Calculated properties

With DFT (PBE), we obtain for NiRuGeSi [P4mm] a density of 8.401 g/cm^3, a mean NN distance of 2.508 Å, a length of lattice vector a of 2.962 Å, a c lattice constant of 5.869 Å and a mean Ni-site bond distance (CN = 13) of 2.673 Å.
Calculations on Pb2HfTiO6 [Fm-3m] (+2.25% biaxial strain in the (001) plane, other dimensions held) with PBE+U yield an E_strain of 15.80 meV/atom and an average in-plane normal stress (+ tensile, − compressive) of 7.828 GPa.
Calculations on Zn3CdSe2Te2 [Pm] (+2.4% equibiaxial strain in (001)) with DFT (PBEsol) yield an E_strain of 8.255 meV/atom and an average in-plane normal stress (+ tensile, − compressive) of 2.160 GPa.
Calculations on GeTi2O6 [C222] with vdW-DF-C09 yield a cell volume per atom of 18.6 Å^3/atom.
Calculations on Ga3InP3As [Cm] (-3% equibiaxial strain in (001)) with DFT (PBEsol) yield a length of lattice vector a of 12.71 Å, a lattice parameter b of 3.837 Å, a c lattice constant of 7.013 Å, a density of 4.829 g/cm^3, a mean NN distance of 2.352 Å and a shortest bond length from Ga to its first coordination sphere of 2.309 Å.
When unstrained SiO2 (Fd-3m) is measured, the volume is 15.04 Å³/atom (diffraction). Calculations on SiO2 [Fd-3m] (-2% equibiaxial strain in (110)) with PET-OMAD-S+D3(BJ) (machine-learned potential) yield a cell volume per atom of 16.7 Å^3/atom.
Calculations on Si2SeCTe5 [P3m1] with r²SCAN+rVV10 (remark: doubtful) yield a DOS near E_F (about ±0.2 eV) of 0.136 states/eV per atom.
With CHGNet 0.3.0 (machine-learned potential), we obtain for cubic Li3Bi [Fm-3m] (+2.4% biaxial strain in the (001) plane) a lowest optical phonon frequency at Γ (imaginary shown as negative) of 58.49 cm^-1.
Calculations on 1T-TiSe2 [P-3m1] (pressurized to 3 GPa) with rev-vdW-DF2 yield a DOS near E_F (about ±0.2 eV) of 0.336 states/eV per atom and an avg. Fermi velocity v_F of 4.222 10⁵ m/s.
With PET-OMAD-S (machine-learned potential), we obtain for Ga3PAs2 [Pmm2] a cell volume per atom of 21.8 Å^3/atom.
With SevenNet-0 (machine-learned potential), we obtain for Co2VHfSi2 [Pmc2_1] a lowest optical phonon frequency at Γ (imaginary shown as negative) of 91.15 cm^-1.
Calculations on WC-type MoN [P-6m2] ([1-100] axis strained uniaxially by -1%) with r2SCAN meta-GGA (remark: without LO-TO splitting) yield a highest optical phonon frequency at Γ of 503 cm^-1.
With LAK, we obtain for fcc Ti (+3% equibiaxial strain in (110), other strain components zero) a DOS near E_F (about ±0.2 eV) of 1.481 states/eV per atom and an avg. Fermi velocity v_F of 3.336 10⁵ m/s.
In the lab, MoMgSr2O6 (I4/m) shows a band gap of 2.7 eV (powder, diffuse reflectance). With DFT-LDA, we obtain for tetragonal MoMgSr2O6 a calculated minimum direct energy gap of 2.236 eV.
Calculations on SnZrPb2O6 [I4mm] with SevenNet-l3i5 (machine-learned potential) yield a ΔE_f of -1.91 eV atom⁻¹.
With DFT (PBE), we obtain for Ca2TiSnO6 [P4/mmm] (remark: without LO-TO splitting) a highest optical phonon frequency at Γ of 788 cm^-1.
Calculations on half-Heusler FeTaSb [F-43m] with r2SCAN meta-GGA yield a cell volume per atom of 17.3 Å^3/atom.
With r2SCAN meta-GGA, we obtain for LaC6 [Pm-3m] a ΔE_f of 1.86 eV atom⁻¹.
With r2SCAN meta-GGA, we obtain for Ga2NI [P3m1] a DOS near E_F (about ±0.4 eV) of 0.286 states/eV per atom.
Calculations on Pb4CuSe4S4 [R3m] with PET-MAD-S 1.6 (machine-learned potential) yield a bulk modulus B_0 of 41 GPa.
With DFT (PBEsol), we obtain for Ru2CaSrO6 [Amm2] (+1.6% [001] uniaxial strain, lateral dimensions fixed) (remark: doubtful: the k-mesh, or the interpolation on it, may be too coarse) a net spin moment of 0.03 μB/atom.
With r2SCAN meta-GGA, we obtain for Si3Sn [P-4m2] (-0.8% biaxial strain in the (001) plane) a cell volume per atom of 23.2 Å^3/atom.
Experimentally, CdTe (F-43m) has a band gap of 1.47 eV (zinc blende, 298 K). Calculations on zinc-blende CdTe with GW (G0W0@PBE) yield a calculated minimum direct energy gap of 1.447 eV.
In the lab, unstrained LaTe (Fm-3m) shows a volume of 33.22 Å³/atom (diffraction). With PET-OMat-S (machine-learned potential), we obtain for rock-salt LaTe (-1.5% equibiaxial strain in (110)) a cell volume per atom of 33.6 Å^3/atom.
With DFT-LDA, we obtain for Lu3GaO6 [R3] (keeping the GaSc3O6 lattice) a calculated minimum direct energy gap of 4.371 eV.
With DFT (PBE), we obtain for WN [P6_3mc] (keeping the NbN lattice) a DOS near E_F (about ±0.2 eV) of 0.815 states/eV per atom and an avg. Fermi velocity v_F of 3.593 10⁵ m/s.
Calculations on ordered AlSe0.5S0.5 [P-6m2] (+4.5% equibiaxial strain in (0001), other strain components zero) with PBEsol+D3(BJ) yield a harmonic average of the effective mass of holes over crystal directions of 0.442 m0, an E_strain of 33.52 meV/atom and an average in-plane normal stress (+ tensile, − compressive) of 5.119 GPa.
Calculations on BaPbSn2O6 [P4/mmm] with DFT (PBEsol) yield a ΔE_f of -1.87 eV atom⁻¹.
As measured, unstrained Te (hexagonal (trigonal symmetry), P3121) has a = 4.45, c = 5.91 Å and a density of 6.24 g/cm³ (298 K). With PBE+D3(BJ), we obtain for trigonal Te [P3121] (+2.4% biaxial strain in the (0001) plane) a length of lattice vector a of 4.419 Å, a c lattice constant of 5.858 Å, a density of 6.417 g/cm^3, a mean NN distance of 2.904 Å, a shortest bond length from Te to its first coordination sphere of 2.904 Å and a longest Te–X distance (X = first-shell neighbor) of 2.904 Å.
With rev-vdW-DF2, we obtain for ordered GeS0.5Se0.5 [P2_1/m] a m_e* of 0.25 m0.
With DFT (PBE), we obtain for calcite (CaCO3) (-0.8% equibiaxial strain in (0001)) (remark: doubtful) a m_e* of 2.19 m0.
With rSCAN, we obtain for VBiO4 [Cmmm] (remark: doubtful: the gap is so narrow that the bands may be crossed or inverted) a calculated minimum direct energy gap of 0.185 eV.